* wurtzite GaP (P63mc): r2SCAN incompressibility 86 GPa [experiment: GaP (F-43m): bulk modulus 88.7 GPa]
* Nb9Ni4Ga (I4/mcm): PBE ΔH_f -0.20 eV/atom
* α-quartz SiO2 (P3221, trigonal), under uniaxial strain of +1.5% in the [1-100] direction: non-SCC DFTB (tight binding) volume per atom 12.4 Å^3/atom [experiment: unstrained SiO2 (P3221): volume 12.56 Å³/atom (diffraction)]
* Co2GeSi (P21): PBEsol volume per atom 11.2 Å^3/atom
* In3GaPSb3 (Pmm2, orthorhombic), +0.75% isotropic strain within the (001) plane: MACE-MPA-0 (machine-learned potential) volume per atom 32.1 Å^3/atom
* GeSiC2 (P-6m2, hexagonal): PBE+D3(BJ) low-frequency dielectric constant 16.0
* CdF2 (P42/mnm, tetragonal): PBE (remark: doubtful) reciprocal of the direction-averaged inverse hole effective mass 1.553 m0
* TaCoCuAl (Pmm2, orthorhombic): PBEsol ΔH_f -0.05 eV/atom